First-principles data

AgAl2Co [P4/mmm], uniaxial strain ∥ [001]: +1% / MACE-MPA-0 (machine-learned potential) (remark: without LO-TO splitting) / highest-frequency Γ mode without LO–TO splitting 338 1/cm
Al3In3N5P [P3m1] / PET-OMat-S (machine-learned potential) (remark: without LO-TO splitting) / highest-frequency Γ mode without LO–TO splitting 711 1/cm
CdCrTe2 [R3m] / PET-OMat-S (machine-learned potential) (remark: without LO-TO splitting) / highest-frequency Γ mode without LO–TO splitting 194 1/cm
ordered Sn0.5Si0.5O2 [I-4m2] / MACE-MPA-0 (machine-learned potential) (remark: without LO-TO splitting) / highest-frequency Γ mode without LO–TO splitting 807 1/cm
silver chromium disulfide (AgCrS2) [R3m], (0001)-plane biaxial strain: +2%, cell clamped out of plane / PET-OMat-S (machine-learned potential) (remark: without LO-TO splitting) / highest-frequency Γ mode without LO–TO splitting 348 1/cm
Ag2Li [Fd-3m] / PBE (remark: without LO-TO splitting) / highest-frequency Γ mode without LO–TO splitting 240 1/cm
tetragonal tungsten silicide [I4/mmm], uniaxial strain ∥ [110]: +2.4% / PET-OMAD-S (machine-learned potential) (remark: without LO-TO splitting) / highest-frequency Γ mode without LO–TO splitting 428 1/cm; vs measured: WSi2 (I4/mmm): highest zone-centre phonon 450 cm⁻¹ (film, Raman scattering)
titanium(IV) telluride (TiTe2), 2D sheet / PET-MAD-S 1.6 (machine-learned potential) (remark: without LO-TO splitting) / highest-frequency Γ mode without LO–TO splitting 278 1/cm
ordered In0.5Ga0.5N [P3m1] / PBE (remark: without LO-TO splitting) / highest-frequency Γ mode without LO–TO splitting 653 1/cm
LaLiO6TiZr [P2/m] / PBE (remark: without LO-TO splitting) / highest-frequency Γ mode without LO–TO splitting 762 1/cm
Al3Cr [Pm-3m] / r2SCAN (remark: without LO-TO splitting) / highest-frequency Γ mode without LO–TO splitting 363 1/cm
beta-tin germanium / PET-OMAD-S (machine-learned potential) (remark: without LO-TO splitting) / highest-frequency Γ mode without LO–TO splitting 172 1/cm; vs measured: Ge (diamond type, Fd-3m): highest zone-centre phonon 301 cm⁻¹ (Raman scattering)
cubic perovskite potassium metaniobate / PBE (remark: without LO-TO splitting) / highest-frequency Γ mode without LO–TO splitting 468 1/cm; vs measured: highest zone-centre phonon 815 cm⁻¹ (cubic, 1180 K, LO3 mode, IR reflectance)
Ba3HfO9Sn2 [Cmmm] / MACE-MPA-0 (machine-learned potential) (remark: without LO-TO splitting) / highest-frequency Γ mode without LO–TO splitting 690 1/cm
Cd6S3SeTe2 [P3m1] / Stillinger-Weber (force field) (remark: without LO-TO splitting) / highest-frequency Γ mode without LO–TO splitting 361 1/cm
CoPb4Sc2Zn4 [Pmm2] / SevenNet-l3i5 (machine-learned potential) (remark: without LO-TO splitting) / highest-frequency Γ mode without LO–TO splitting 220 1/cm